First-principles data

| Compound | Symmetry | System | Method | Remark | Result | measured |
|---|---|---|---|---|---|---|
| CdCuAl2 | P-3m1 | - | DFT (PBEsol) | - | average volume per atom 18 A^3/atom | - |
| tetragonal BiOI | P4/nmm | - | DFT-LDA | - | hole effective mass (harmonic mean over directions) 0.599 m0 | - |
| TiAl3-type NbGa3 | - | - | DFT-LDA | - | minimum optical phonon frequency ω_min at the Γ point (imaginary modes negative) 95.80 cm⁻¹ | - |
| PdNi | P-6m2 | (10-10)-plane biaxial strain: +2.25% | DFT (PBEsol) | - | c 4.268 Å; theoretical density 10.48 g/cm³; average distance from each atom to its closest neighbor 2.625 Å; distance from palladium to the closest atom in its first coordination shell 2.625 Å; maximum distance from Pd to its first-shell neighbors 2.720 Å; strain perpendicular to the (10-10) plane -2.245 % | - |
| InTe-II | - | under an applied pressure of 3 GPa | PET-OMat-S (machine-learned potential) | without LO-TO splitting | highest-frequency Γ mode without LO–TO splitting 89 cm⁻¹ | - |
| GeZrN2 | P-6m2 | - | PW91 | doubtful | electronic DOS in a window of about ±0.2 eV centered on the Fermi energy 0.228 states/eV per atom | - |
| CuS | P4_2/mmc | uniaxial strain ∥ [110]: +3% | DFT (PBEsol) | - | average volume per atom 18 A^3/atom | unstrained CuS (P63/mmc): volume 16.82 Å³/atom (55 K, diffraction) |
| Hf2AlTiC4 | Pmmm | - | DFT (PBE) | - | electronic DOS in a window of about ±0.2 eV centered on the Fermi energy 0.327 states/eV per atom | - |
| hexagonal ZnSe | - | (10-10)-plane biaxial strain: +1.2% | DFT (PBE) | - | c 6.732 Å; theoretical density 4.999 g/cm³; average distance from each atom to its closest neighbor 2.486 Å; distance from selenium to the closest atom in its first coordination shell 2.486 Å; maximum distance from Se to its first-shell neighbors 2.510 Å; strain perpendicular to the (10-10) plane -0.905 % | unstrained ZnSe (wurtzite, P63mc): a = 3.98, c = 6.53 Å, density 5.26 g/cm³ (300 K) |
| B1 TiC | - | - | DFT-LDA | - | K_0 291 GPa | bulk modulus 242 GPa (cubic, polycrystal, 293 K) |
| ordered W0.5Mo0.5Te2 | P2_1/m | - | PBE+D3(BJ) | - | average volume per atom 24 A^3/atom | - |
| GaS | R3m | +3.6% uniaxial strain along [0001] | PBEsol+D3(BJ) | - | average volume per atom 21 A^3/atom | unstrained GaS (P63/mmc): volume 21.57 Å³/atom (diffraction) |
| In2GaAlO6 | R3 | (0001)-plane biaxial strain: +1% | RPBE | - | effective mass of electrons 0.20 m0 | - |
| ordered AlAs0.25Sb0.75 | Cm | (010)-plane biaxial strain: -0.75% | DFT (PBE) | - | average volume per atom 28 A^3/atom | - |
| MgCdW2O8 | P2 | - | PET-OMat-S (machine-learned potential) | without LO-TO splitting | highest-frequency Γ mode without LO–TO splitting 845 cm⁻¹ | - |
| PbSi3C2Ge2 | P3m1 | - | vdW-DF-cx | - | electronic DOS in a window of about ±0.4 eV centered on the Fermi energy 0.253 states/eV per atom | - |